{"compound": "MnB₂", "space_group": "P6/mmm", "system": "tungsten at the manganese position (W_{Mn}), 1 out of 8", "method": "DFT (PBEsol)", "remark": "not the ground state", "lattice constant a [Å]": 2.987, "lattice parameter c [Å]": 2.933, "average nearest-neighbor distance at the 12-coordinate dopant site [Å]": 2.304, "per-atom volume change ΔV/V0 [%]": 3.077}
{"compound": "Nb4Sn3", "space_group": "I4/mmm", "system": "Ga substituting for Sn (14-fold site), 1 in 15", "method": "r2SCAN meta-GGA", "lattice constant a [Å]": 3.596, "lattice parameter c [Å]": 21.06, "average nearest-neighbor distance at the 14-coordinate dopant site [Å]": 3.144, "per-atom volume change ΔV/V0 [%]": -0.849}
{"compound": "L12 Ni₃Ge", "system": "cadmium at the germanium position (Cd_{Ge}), 1 out of 8", "method": "r2SCAN meta-GGA", "lattice constant a [Å]": 3.552, "average nearest-neighbor distance at the 12-coordinate dopant site [Å]": 2.581, "per-atom volume change ΔV/V0 [%]": 1.676}
{"compound": "BaSbAs₂", "space_group": "C2/m", "method": "r2SCAN meta-GGA", "lattice constant a [Å]": 10.39, "b [Å]": 8.050, "lattice parameter c [Å]": 6.295, "crystal density [g/cm³]": 5.597, "mean distance to the closest neighbouring atom [Å]": 2.725, "conventional unit cell angle β [degrees]": 112.8}
{"compound": "Sm₂CN₂O₂", "system": "thin (112̄0)-oriented layer, ≈10-Å-thick layer", "method": "DFT (PBEsol)", "lattice constant a [Å]": 6.570, "b [Å]": 8.137, "mean distance to the closest neighbouring atom [Å]": 1.794, "thickness between the outermost atoms [Å]": 7.499}
{"compound": "Mo₃ReSe₈", "space_group": "Imm2", "system": "phosphorus at the selenium position (P_{Se}) (site 4 of 4), 1 out of 16", "method": "r2SCAN+D3(BJ)", "lattice constant a [Å]": 3.294, "b [Å]": 25.90, "lattice parameter c [Å]": 5.685, "average nearest-neighbor distance at the 3-coordinate dopant site [Å]": 2.399, "per-atom volume change ΔV/V0 [%]": -0.925}
{"compound": "RaSrHfSnO₆", "space_group": "F4̄3m", "method": "r2SCAN meta-GGA", "lattice constant a [Å]": 8.283}
{"compound": "enargite-type Cu₃PS₄", "system": "iodine at the sulfur position (I_{S}) (site 2 of 3), 3.12% I doping", "method": "r2SCAN meta-GGA", "lattice constant a [Å]": 7.240, "b [Å]": 6.309, "lattice parameter c [Å]": 6.114, "average nearest-neighbor distance at the 4-coordinate dopant site [Å]": 2.613, "per-atom volume change ΔV/V0 [%]": 1.816}
{"compound": "Hf4RhCu", "space_group": "P4/mmm", "method": "r2SCAN meta-GGA", "lattice constant a [Å]": 3.208, "lattice parameter c [Å]": 10.86}
{"compound": "MgCd₅S₅Se", "space_group": "P3m1", "method": "r2SCAN meta-GGA", "lattice constant a [Å]": 4.169, "lattice parameter c [Å]": 20.32}
{"compound": "HfZr₃TiN₅", "space_group": "I4mm", "method": "r2SCAN meta-GGA", "lattice constant a [Å]": 3.195, "lattice parameter c [Å]": 22.59}
{"compound": "Ti₂Co₄GaAl", "space_group": "P4/mmm", "method": "r2SCAN meta-GGA", "lattice constant a [Å]": 4.097, "lattice parameter c [Å]": 5.797}
{"compound": "ZrNbRu2", "space_group": "P4/mmm", "method": "r2SCAN meta-GGA", "lattice constant a [Å]": 3.191, "lattice parameter c [Å]": 6.480}
{"compound": "TiIr₅", "space_group": "Cmmm", "method": "r2SCAN meta-GGA", "lattice constant a [Å]": 3.839, "b [Å]": 11.61, "lattice parameter c [Å]": 3.845}
{"compound": "α-PbO2-type tin(IV) oxide", "space_group": "No. 60", "system": "rhenium dopant on a tin site, 1 in 8", "method": "r2SCAN meta-GGA", "lattice constant a [Å]": 4.709, "b [Å]": 5.736, "lattice parameter c [Å]": 5.243, "average nearest-neighbor distance at the 6-coordinate dopant site [Å]": 2.031, "per-atom volume change ΔV/V0 [%]": -0.531}
{"compound": "TaSn₂", "space_group": "Fddd", "experiment": "a = 5.628, b = 9.801, c = 19.177 Å (diffraction, on the paper's own axes)", "method": "r2SCAN meta-GGA", "lattice constant a [Å]": 5.668, "b [Å]": 9.830, "lattice parameter c [Å]": 19.25, "crystal density [g/cm³]": 10.36, "mean distance to the closest neighbouring atom [Å]": 2.885, "minimum interatomic distance [Å]": 2.838}
{"compound": "Ba₂Ta₅O₉", "space_group": "P4/mmm", "method": "r2SCAN meta-GGA", "lattice constant a [Å]": 4.176, "lattice parameter c [Å]": 12.21}
{"compound": "D019 Ti₃In", "system": "platinum at the indium position (Pt_{In}), 1 out of 6", "method": "r2SCAN meta-GGA", "lattice constant a [Å]": 5.837, "lattice parameter c [Å]": 4.795, "average nearest-neighbor distance at the 12-coordinate dopant site [Å]": 2.881, "per-atom volume change ΔV/V0 [%]": -1.780}
{"compound": "W₃VS₇Te", "space_group": "P1", "system": "tantalum at the tungsten position (Ta_{W}) (next to 6 S), 1 out of 6", "method": "r2SCAN+D3(BJ)", "lattice constant a [Å]": 3.237, "b [Å]": 5.582, "lattice parameter c [Å]": 12.90, "average nearest-neighbor distance at the 6-coordinate dopant site [Å]": 2.436, "per-atom volume change ΔV/V0 [%]": 1.042}
{"compound": "TaMo3Se7Te", "space_group": "P1", "system": "P substituting for Se (site 1 of 7), 1 in 14", "method": "r2SCAN+D3(BJ)", "lattice constant a [Å]": 3.381, "b [Å]": 5.850, "lattice parameter c [Å]": 13.33, "average nearest-neighbor distance at the 3-coordinate dopant site [Å]": 2.379, "per-atom volume change ΔV/V0 [%]": -0.722}
{"compound": "FeCo₃Ga₂", "space_group": "P4/mmm", "method": "DFT (PBEsol)", "lattice constant a [Å]": 2.840, "lattice parameter c [Å]": 8.439, "crystal density [g/cm³]": 9.079, "mean distance to the closest neighbouring atom [Å]": 2.443, "minimum interatomic distance [Å]": 2.419}
{"compound": "BaInCrF₆", "space_group": "P3m1", "system": "mercury at the indium position (Hg_{In}), 1 out of 6", "method": "r2SCAN meta-GGA", "lattice constant a [Å]": 5.746, "lattice parameter c [Å]": 4.658, "average nearest-neighbor distance at the 12-coordinate dopant site [Å]": 2.889, "per-atom volume change ΔV/V0 [%]": -0.390}
{"compound": "Y₃GeTe₂", "space_group": "C2/m", "system": "chlorine at the tellurium position (Cl_{Te}) (site 1 of 3), 1 out of 12", "method": "r2SCAN meta-GGA", "lattice constant a [Å]": 7.399, "b [Å]": 12.81, "lattice parameter c [Å]": 7.490, "average nearest-neighbor distance at the 6-coordinate dopant site [Å]": 3.056, "per-atom volume change ΔV/V0 [%]": -1.196}
{"compound": "trirutile MgBi₂O₆", "system": "niobium at the magnesium position (Nb_{Mg}), 1 out of 4", "method": "r2SCAN meta-GGA", "lattice constant a [Å]": 4.898, "lattice parameter c [Å]": 9.964, "average nearest-neighbor distance at the 6-coordinate dopant site [Å]": 2.006, "per-atom volume change ΔV/V0 [%]": 4.431}
{"compound": "MoCo₅Pt₆", "space_group": "Immm", "method": "DFT (PBEsol)", "lattice constant a [Å]": 3.765, "b [Å]": 7.449, "lattice parameter c [Å]": 11.32, "crystal density [g/cm³]": 16.32, "mean distance to the closest neighbouring atom [Å]": 2.630, "minimum interatomic distance [Å]": 2.625}
{"compound": "PdBiTe", "space_group": "P2₁3", "experiment": "a = 6.651 Å (michenerite), density = 10 g/cm³ (michenerite)", "method": "r2SCAN meta-GGA", "lattice constant a [Å]": 6.725, "crystal density [g/cm³]": 9.673, "mean distance to the closest neighbouring atom [Å]": 2.777, "minimum interatomic distance [Å]": 2.766}
{"compound": "Fe₂B", "space_group": "I4/mcm", "system": "magnesium at the iron position (Mg_{Fe}), 1 out of 16", "method": "DFT (PBEsol)", "lattice constant a [Å]": 5.010, "lattice parameter c [Å]": 4.195, "average nearest-neighbor distance at the 15-coordinate dopant site [Å]": 2.512, "per-atom volume change ΔV/V0 [%]": 1.999}
{"compound": "Sc5Ni2Sn", "space_group": "Fmmm", "system": "Pd substituting for Ni, 1 in 8", "method": "r2SCAN meta-GGA", "lattice constant a [Å]": 10.10, "b [Å]": 10.34, "lattice parameter c [Å]": 12.38, "average nearest-neighbor distance at the 9-coordinate dopant site [Å]": 2.801, "per-atom volume change ΔV/V0 [%]": 0.782}
{"compound": "Sn2GeTe4", "space_group": "P-1", "method": "r2SCAN meta-GGA", "lattice constant a [Å]": 4.187, "b [Å]": 7.385, "lattice parameter c [Å]": 8.278}
{"compound": "Zr₂TiSiO₈", "space_group": "Cmm2", "system": "bismuth at the zirconium position (Bi_{Zr}) (site 1 of 2), 1 out of 8", "method": "HSE06 hybrid DFT", "lattice constant a [Å]": 6.513, "b [Å]": 6.555, "lattice parameter c [Å]": 6.127, "average nearest-neighbor distance at the 6-coordinate dopant site [Å]": 2.176, "per-atom volume change ΔV/V0 [%]": 1.024}
{"compound": "Ag₃VTe₄", "space_group": "P4̄3m", "method": "r2SCAN meta-GGA", "lattice constant a [Å]": 6.408}
{"compound": "ZnVF₅", "space_group": "C2/c", "system": "oxygen at the fluorine position (O_{F}) (site 1 of 3), 10% O doping", "method": "HSE06 hybrid DFT", "lattice constant a [Å]": 8.484, "b [Å]": 6.168, "lattice parameter c [Å]": 7.406, "average nearest-neighbor distance at the 3-coordinate dopant site [Å]": 2.012, "per-atom volume change ΔV/V0 [%]": -2.165}